| Compound | Symmetry | System | experiment | Functional | Volume [Å³/atom] |
|---|---|---|---|---|---|
| wurtzite CuCl | - | - | volume = 21.25 Å³/atom (diffraction) | RPBE | 21.5 |
| PbSn2 | #3 | - | - | PBE+D3 | 30.2 |
| breithauptite (NiSb) | P63/mmc | started as P63/mmc | volume = 17.28 Å³/atom (diffraction) | PBEsol | 16.8 |
| 4H-Ge | P63/mmc | +2.25% biaxial strain in the (0001) plane | unstrained Ge (Fd-3m): volume = 22.64 Å³/atom (298 K, diffraction) | Tersoff (force field) | 23.5 |
| AlBNAs | Pmm2 | - | - | PET-OMat-S (machine-learned potential) | 12.5 |
| MoSSe | #8 | - | - | PBE+D3(BJ) | 18.5 |
| ordered Ge0.25Si0.75 | #12 | - | - | PET-MAD-S 1.6 (machine-learned potential) | 20.8 |
| ordered Hf0.5Zr0.5S2 | #164 | -1.6% uniaxial strain along [1-100] | - | PET-OMat-S+D3(BJ) (machine-learned potential) | 21.4 |